DFT results

With DFT-HSE06, we obtain for MgZn₃S₂Te₂ in Pm a calculated VBM–CBM gap of 1.68 eV.
With DFT-r2SCAN, we obtain for BeZnSn2As4 in I-4 a calculated VBM–CBM gap of 0.80 eV.
Calculations on a (110)-oriented slab of PtNiAl₂ (about 8 Å thick, with Ga for the outermost Al) with DFT-HSE06 yield a calculated VBM–CBM gap of 0.00 eV.
Calculations on the (112̄0) surface plane of LaScO₃ in P6̄m2 (17.8 Å film) with DFT-r2SCAN yield a calculated VBM–CBM gap of 1.06 eV. Experiment gives bulk LaScO3 (Pnma) a band gap of 6.0 eV (onset of optical conductivity).
With DFT-HSE06, we obtain for the (001) surface plane of CuGaOS in P2₁/c (8.8 Å film) a calculated VBM–CBM gap of 2.48 eV.
With HISS, we obtain for the (112̄0) surface plane of Cd₄ZnS₅ in R3m (8.1 Å film) a calculated VBM–CBM gap of 3.20 eV.
With DFT-PBEsol, we obtain for the (100) surface plane of Nb₃Ge₂ in P4/mbm (3.4 Å film) a calculated VBM–CBM gap of 0.00 eV.
With DFT-HSE06, we obtain for Cs₂SrSnGeSe₄ in Cm a calculated VBM–CBM gap of 1.38 eV.
With TM, we obtain for the (100) surface plane of MgAuBiTe₃ in P2₁/m (8.4 Å film) (remark: doubtful: the gap is so narrow that the bands may be crossed or inverted) a calculated VBM–CBM gap of 0.09 eV.
Calculations on the (110) surface of Mg4MnPd5 in P4/mmm (8.5 Å film) with HSE12s (remark: not the ground state) yield a calculated VBM–CBM gap of 0.00 eV.
With DFT-HSE06, we obtain for the (001) surface plane of Ba₅Bi₂O₂ in C2/m (15.5 Å film) a calculated VBM–CBM gap of 1.17 eV.
Calculations on Ni₉Hf₄Ti₅ in P31m with WC yield a calculated VBM–CBM gap of 0.00 eV.